DFT results

compound	space group	method	remark	calculated E_g [eV]	expt.
Na2CePaSe4	P2/m, #10	r2SCAN+rVV10	-	0.00	-
Ag2HgOCl2	Cmc21	HSE06 hybrid DFT	-	2.02	-
C6H10Cl4CuN8	P21/c, #14	HSE06 hybrid DFT	-	3.17	-
NaSr3BiO6	R-3c, #167	HSE06 hybrid DFT	-	3.53	-
AgBIF4	C2/m, #12	HSE06 hybrid DFT	-	0.84	-
Ag2CuZnF6	P21/c, #14	r2SCAN+U	-	2.16	-
CaNi(SeO4)2	R-3, #148	HSE06 hybrid DFT	-	5.00	-
Li3ZrV2Se6	C2/m, #12	HSE06 hybrid DFT	-	1.14	-
BiSb3Te6	R-3m, #166	GW (G₀W₀@r2SCAN)	-	0.56	BiSb3Te6 (alloy, R-3m): band gap = 0.17 eV (FTIR absorption edge)
Cs3NdAs2O6	P-3m1, #164	HSE06 hybrid DFT	4f levels left out	4.39	-
CuCoF6	P-1, #2	HSE06 hybrid DFT	-	3.19	-
TlCaScCl6	P-31c	HSE06 hybrid DFT	-	4.45	-